At the HISS level, BaEu2Cu6Al3 (space group #12) shows a calculated band gap of 0.00 eV.
According to PET-MAD-S 1.6+D3(BJ) (machine-learned potential), the lanthanum diarsenide (010) surface (space group #14) (13.7 Å thick film) has a surface energy of 0.97 J/m^2.
Measurements on BaCeI4 (C2/c) find c = 7.352 Å (single crystal, single-crystal X-ray diffraction, on the paper's own axes). At the DFT-PBEsol level, BaCeI4 (space group #15) (remark: doubtful) shows a c-axis length of 7.300 Å.
At the hybrid DFT (HSE06) level, a neutral Ag-on-Au antisite defect (Ag_Au) (site 3 of 3) in La2Au4AgGe3 (space group #115) (pure-element reservoirs, 30-atom supercell) (remark: doubtful: it includes the strain energy of another functional's geometry) shows an energy of formation of 0.66 eV.